As measured, Ga0.5Al1.5O3 (alloy, R-3c) has a band gap of 7.88 eV (film, XPS energy-loss onset). Calculations on ordered Ga0.5Al1.5O3 (Cm) with r2SCAN+D4 yield a calculated band gap Eg of 4.3 eV.

Calculations on Ni2Pd (C2/c) (+1.6% biaxial strain parallel to (010), zero out-of-plane strain) with PBEsol yield a net magnetization of 0.6 μB/atom.

With PBE, we obtain for ordered Zr0.25Ti0.75Si (Pm) a volume of 16 Å³/atom.

With MACE-MPA-0 (machine-learned potential), we obtain for ZrHf3CN3 (I4mm) a VRH shear modulus G of 168.8 GPa, an isotropic Young's modulus in the Voigt–Reuss–Hill (VRH) scheme of 423.4 GPa, an elastic stiffness constant C11 of 577.4 GPa, an elastic stiffness constant C12 of 156.2 GPa, an elastic stiffness constant C13 of 145.0 GPa and an elastic stiffness constant C33 of 537.9 GPa.

Calculations on Pb3HfTi2O9 (Pm) with MACE-MPA-0 (machine-learned potential) yield a K0 of 59 GPa.

With MACE-MPA-0 (machine-learned potential), we obtain for TiZrBa2O6 (Fm-3m) a volume of 14 Å³/atom.

Calculations on β-SnSe ((010) biaxial strain, ε = +2%) with rev-vdW-DF2 yield a d_max from Se to its first coordination shell of 3.083 Å and a strain along the (010) plane normal of -0.455 %.

Calculations on Sc2Ge2Te5 (P-3m1) (+1% biaxial strain parallel to (11-20), zero out-of-plane strain) with HSE06 yield a calculated band gap Eg of 1.1 eV.

Calculations on AgCuZn2 (P4/mmm) (+4.5% uniaxial strain along [110]) with PBEsol yield a volume of 14 Å³/atom.

With PET-OMat-S (machine-learned potential), we obtain for Nb2Ta2ZrN5 (R-3m) an elastic stiffness constant C44 of 154.3 GPa.

Calculations on ZrHfCa2O6 (Fm-3m) with LAK yield a volume of 14 Å³/atom.

Calculations on PdNa2C2 (P-3m1) ((0001) biaxial strain, ε = +2.4%) with PET-OMat-S (machine-learned potential) yield a strain energy per atom of 4.131 meV per atom and a mean in-plane stress σ∥ (positive = tensile) of 1.391 GPa.